Calculated properties

Crystal, Space group, Method, Remark, Result, experimental value
1144-type CsSrFe4As4, -, r²SCAN+rVV10, -, highest magnetic moment on any atom 2.88 μ_B; saturation magnetisation μ_0M_s 0.00 T; absolute DOS spin polarization at E_F 0.0 %; energy change from FM to the most stable non-FM ordering -230 meV per magnetic atom, -
Cs5GdS4, #23, PBE, -, highest magnetic moment on any atom 6.91 μ_B; saturation magnetisation μ_0M_s 0.18 T; energy change from FM to the most stable non-FM ordering 0.0 meV per magnetic atom, -
Ca3Co3Fe2O12, I41/acd, r²SCAN+U, -, highest magnetic moment on any atom 3.67 μ_B; saturation magnetisation μ_0M_s 0.15 T; energy change from FM to the most stable non-FM ordering -28 meV per magnetic atom, -
tetragonal cobalt(II) selenide, #129, r2SCAN, -, highest magnetic moment on any atom 1.80 μ_B; saturation magnetisation μ_0M_s 0.00 T; absolute DOS spin polarization at E_F 0.0 %; energy change from FM to the most stable non-FM ordering -87 meV per magnetic atom, -
barium nickel fluoride (BaNiF4), #36, r²SCAN+rVV10, -, highest magnetic moment on any atom 1.68 μ_B; saturation magnetisation μ_0M_s 0.00 T; energy change from FM to the most stable non-FM ordering -52 meV per magnetic atom, "ordered moment 2 μB (for Ni, approximate; moments along b axis)"
europium orthosilicate (Eu2SiO4), #20, r²SCAN+rVV10, -, highest magnetic moment on any atom 6.76 μ_B; saturation magnetisation μ_0M_s 1.64 T; energy change from FM to the most stable non-FM ordering 9 meV per magnetic atom, "Eu2SiO4 (P21/c): ordered moment 6.36 μB (for Eu, saturation magnetization per Eu ion); Eu2SiO4 (orthorhombic, Pnma): saturation moment per atom 1.86 μB (single crystal, 0 K)"
CoPO3F, #36, r²SCAN+U+rVV10, -, highest magnetic moment on any atom 2.59 μ_B; saturation magnetisation μ_0M_s 0.00 T; energy change from FM to the most stable non-FM ordering -4 meV per magnetic atom, -
CsLiMn2As2, #129, r²SCAN+rVV10, -, highest magnetic moment on any atom 4.04 μ_B; saturation magnetisation μ_0M_s 0.00 T; energy change from FM to the most stable non-FM ordering -416 meV per magnetic atom, -
CsCoCl4, P21/c, r²SCAN+U, -, highest magnetic moment on any atom 2.12 μ_B; saturation magnetisation μ_0M_s 0.14 T; energy change from FM to the most stable non-FM ordering 1 meV per magnetic atom, -
K3LiNiCl6, #166, r²SCAN+U+rVV10, -, highest magnetic moment on any atom 1.68 μ_B; saturation magnetisation μ_0M_s 0.00 T; energy change from FM to the most stable non-FM ordering -2 meV per magnetic atom, -
FePtGe2, #11, r2SCAN, -, highest magnetic moment on any atom 2.04 μ_B; saturation magnetisation μ_0M_s 0.00 T; absolute DOS spin polarization at E_F 0.0 %; energy change from FM to the most stable non-FM ordering -117 meV per magnetic atom, -
CeFeGe3, #107, r2SCAN, -, highest magnetic moment on any atom 1.44 μ_B; saturation magnetisation μ_0M_s 0.01 T; absolute DOS spin polarization at E_F 34 %, -
manganese chromite (MnCr2O4), #227, r²SCAN+U, -, highest magnetic moment on any atom 4.02 μ_B; saturation magnetisation μ_0M_s 0.15 T; energy change from FM to the most stable non-FM ordering -25.4 meV per magnetic atom, saturation moment per atom 0.176 μB
SnNb3S6, P-6m2, r2SCAN, the magnetic order is undecided, highest magnetic moment on any atom 0.46 μ_B; saturation magnetisation μ_0M_s 0.06 T; absolute DOS spin polarization at E_F 34 %; energy change from FM to the most stable non-FM ordering 2 meV per magnetic atom, -
V2O3(OH), #6, r²SCAN+U, -, highest magnetic moment on any atom 1.45 μ_B; saturation magnetisation μ_0M_s 0.55 T; energy change from FM to the most stable non-FM ordering 17 meV per magnetic atom, -
VPt3, #194, PBE, -, highest magnetic moment on any atom 0.80 μ_B; saturation magnetisation μ_0M_s 0.00 T; absolute DOS spin polarization at E_F 0.0 %; energy change from FM to the most stable non-FM ordering -1 meV per magnetic atom, "VPt3 (Pm-3m): saturation moment per atom 0.025 μB (4.2 K, high-field magnetization to 150 kOe); VPt3 (phase not stated): ordered moment 1 μB (for V, 1.7 K, atomically ordered)"
Co4F11, #1, r2SCAN, -, highest magnetic moment on any atom 3.01 μ_B; saturation magnetisation μ_0M_s 0.05 T; absolute DOS spin polarization at E_F 53 %; energy change from FM to the most stable non-FM ordering -67 meV per magnetic atom, -
Ba2Co2O5, #5, r²SCAN+U, -, highest magnetic moment on any atom 2.65 μ_B; saturation magnetisation μ_0M_s 0.00 T; energy change from FM to the most stable non-FM ordering -174 meV per magnetic atom, -
Ni2FeF6, #136, r²SCAN+U, -, highest magnetic moment on any atom 3.47 μ_B; saturation magnetisation μ_0M_s 0.00 T; energy change from FM to the most stable non-FM ordering -19 meV per magnetic atom, -
Sc2VMoC4, #187, r2SCAN, -, highest magnetic moment on any atom 0.06 μ_B; saturation magnetisation μ_0M_s 0.01 T; absolute DOS spin polarization at E_F 8 %; energy change from FM to the most stable non-FM ordering -1 meV per magnetic atom, -
MnPd2F6, P-31m, HSE06, -, highest magnetic moment on any atom 4.26 μ_B; saturation magnetisation μ_0M_s 0.10 T; energy change from FM to the most stable non-FM ordering -69 meV per magnetic atom, -
LiMoO2, #227, r²SCAN+U+rVV10, -, highest magnetic moment on any atom 1.69 μ_B; saturation magnetisation μ_0M_s 0.00 T, -
Ti4RuSi3, #140, PBE, -, highest magnetic moment on any atom 0.48 μ_B; saturation magnetisation μ_0M_s 0.00 T; absolute DOS spin polarization at E_F 0.0 %; energy change from FM to the most stable non-FM ordering -3 meV per magnetic atom, -
potassium hexafluoromanganate(IV) (K2MnF6), #164, r²SCAN+U, -, highest magnetic moment on any atom 2.50 μ_B; saturation magnetisation μ_0M_s 0.00 T; energy change from FM to the most stable non-FM ordering -1 meV per magnetic atom, -
bismuth manganite (BiMnO3), #15, r²SCAN+U+rVV10, -, highest magnetic moment on any atom 3.41 μ_B; saturation magnetisation μ_0M_s 0.76 T; energy change from FM to the most stable non-FM ordering 31 meV per magnetic atom, "saturation moment per atom 0.72 μB (monoclinic perovskite); BiMnO3 (monoclinic perovskite, C2): ordered moment 3.2 μB (for Mn, 20 K, neutron powder diffraction)"
CsTlPdF6, #216, r2SCAN, -, highest magnetic moment on any atom 1.34 μ_B; saturation magnetisation μ_0M_s 0.00 T; energy change from FM to the most stable non-FM ordering -79 meV per magnetic atom, -
U2W2C3, #12, r2SCAN, -, highest magnetic moment on any atom 1.45 μ_B; saturation magnetisation μ_0M_s 0.00 T; absolute DOS spin polarization at E_F 0.0 %; energy change from FM to the most stable non-FM ordering -15 meV per magnetic atom, -
ordered CoIn0.2Ga0.8, #123, r2SCAN, -, highest magnetic moment on any atom 0.90 μ_B; saturation magnetisation μ_0M_s 0.09 T; absolute DOS spin polarization at E_F 8 %, -
GdAl2, #191, PBE, -, highest magnetic moment on any atom 7.08 μ_B; saturation magnetisation μ_0M_s 0.00 T; absolute DOS spin polarization at E_F 0.0 %; energy change from FM to the most stable non-FM ordering -14 meV per magnetic atom, "GdAl2 (MgCu2 type (C15), Fd-3m): saturation moment per atom 2.3 μB (0 K)"
LiTl2CrCl6, #164, r²SCAN+U, -, highest magnetic moment on any atom 2.73 μ_B; saturation magnetisation μ_0M_s 0.00 T; energy change from FM to the most stable non-FM ordering -2 meV per magnetic atom, -
LiMg3Mn2Te6, P-4m2, r2SCAN, the magnetic order is undecided, highest magnetic moment on any atom 4.30 μ_B; saturation magnetisation μ_0M_s 0.27 T; absolute DOS spin polarization at E_F 100 %; energy change from FM to the most stable non-FM ordering 0.0 meV per magnetic atom, -
palladium(II) fluoride (PdF2), #2, r2SCAN, -, highest magnetic moment on any atom 1.30 μ_B; saturation magnetisation μ_0M_s 0.00 T; energy change from FM to the most stable non-FM ordering -114 meV per magnetic atom, -